Computed values

D03 Ta3W by PET-MAD-S 1.6 (machine-learned potential) => average volume per atom 17 Å3/atom
theta-Al2O3 (space group C2/m) by DFT (PBEsol) => average volume per atom 9 Å3/atom [experimental value: volume 9.37 Å³/atom (diffraction)]